Simulation summary

## strontium tellurate (R-3m)
PBEsol results
remark: doubtful
hole eff. mass (directional harmonic avg.): 2.428 m_0

## As1 Be4 Na4 P3 (I4mm)
PBEsol results
E_f: -0.44 eV atom⁻¹

## Ag1 Cd1 H6 Rh1 (F-43m)
PET-OMAD-S (machine-learned potential) results
arithmetic mean of the Voigt and Reuss shear moduli: 16.58 GPa
Hill Young's modulus EH: 46.48 GPa
c11: 103.1 GPa
c12: 66.51 GPa
c44: 15.53 GPa
VRH Poisson's ratio: 0.402

## zirconium disulphide (P2_1/m)
TASK results
computed band gap Eg: 1.79 eV
experimental value: ZrS2 (P-3m1): band gap 1.68 eV (n-type)

## Fr2NbSeCl5 (I4mm)
HSE06 results
computed smallest direct gap: 2.870 eV
hole eff. mass (directional harmonic avg.): 1.834 m_0

## Cs3RbPd2Te4 (C2), at 4 GPa
r2SCAN results
atomic volume: 33.5 A^3/atom

## S3 Sb1 Y4 (I4/mmm)
PBEsol results
c44: 24.68 GPa
VRH Poisson's ratio: 0.284
polycrystalline longitudinal elastic wave velocity vl: 5.297 km/s
S-wave velocity of the polycrystalline material: 2.908 km/s
Debye temperature from elastic constants: 341.3 K

## Ga2 La1 Mg1 Ni2 (P-3m1)
r2SCAN+rVV10 results
density of states within about 0.2 eV of the Fermi energy: 0.565 states/eV per atom

## Ca3 S3 Sr1 Te1 (Amm2)
r2SCAN results
E_f: -2.27 eV atom⁻¹

## NiAu5Sn6 (R-3)
r2SCAN results
theoretical density: 11.10 g/cc
mean distance to the closest neighbouring atom: 2.707 Å
lattice parameter a: 7.408 Å
unit-cell edge length c: 16.58 Å
average distance from Au to its 8 nearest neighbors: 2.840 Å
average distance from Ni to its 8 nearest neighbors: 2.689 Å

## Al1 Cu2 Ga1 O4 (P-3m1), SL with (m, n) = (1, 1)
r2SCAN results
E_f: -1.93 eV atom⁻¹

## NiZrF6 (R-3)
PBEsol+DMFT results
largest lasting magnetic moment of any d shell in the paramagnetic regime: 1.926 μ_B
largest instantaneous d-shell moment m_inst: 1.946 μ_B

## Al2 Ga1 N2 P1 (P3m1)
HSEsol results
computed band gap Eg: 0.00 eV

## LaTiSi (P4/nmm)
PET-OMAD-S (machine-learned potential) results
c11: -16.47 GPa
c12: 117.6 GPa
c13: -1.13 GPa
c33: 34.01 GPa
c44: -13.13 GPa

## CdI2-type germanium(II) iodide (P-3m1)
rVV10 results
atomic volume: 36.5 A^3/atom
experimental value: GeI2 (P-6m2): volume 32.94 Å³/atom (diffraction)

## C8 Pb1 Si7 (F-43m)
r2SCAN results
remark: without LO-TO splitting
highest-frequency Γ mode without LO–TO splitting: 827 1/cm

## InAlAsSb (Pmm2), at 0.5 GPa
PBEsol results
atomic volume: 28.2 A^3/atom

## Ag2 S2 Sr1 (P-3m1)
r2SCAN results
theoretical density: 5.471 g/cc
mean distance to the closest neighbouring atom: 2.724 Å
lattice parameter a: 4.283 Å
unit-cell edge length c: 7.020 Å
mean distance between the strontium site and the 6 closest atoms: 2.993 Å

## Nb1 Ni2 (P6/mmm)
HSE06 results
density of states within about 0.2 eV of the Fermi energy: 0.861 states/eV per atom
average band velocity magnitude at EF: 4.842 10⁵ m/s
arithmetic mean of the Voigt and Reuss shear moduli: 21.02 GPa
Hill Young's modulus EH: 61.01 GPa
c11: 272.7 GPa
c12: 233.9 GPa

## B1 C1 Ta2 (P-6m2)
PBEsol results
computed band gap Eg: 0.00 eV

## Al3 Hf2 W1 (R-3m)
HISS results
atomic volume: 17.4 A^3/atom

## hexagonal gallium monotelluride, uniaxial strain ε = -2.4% along [1-100]
HSE06+D3 results
atomic volume: 30.6 A^3/atom
experimental value: unstrained GaTe (C2/m): volume 29.94 Å³/atom (diffraction)

## Al1 Be1 In1 Se3 Te1 (P1), at a pressure of 6 GPa
PET-OMat-S+D3(BJ) (machine-learned potential) results
atomic volume: 22.6 A^3/atom

## C7 Cr2 Si2 Ti3 (R3m), constrained to the Ti3Mo2Si2C7 lattice
r2SCAN+rVV10 results
computed band gap Eg: 0.00 eV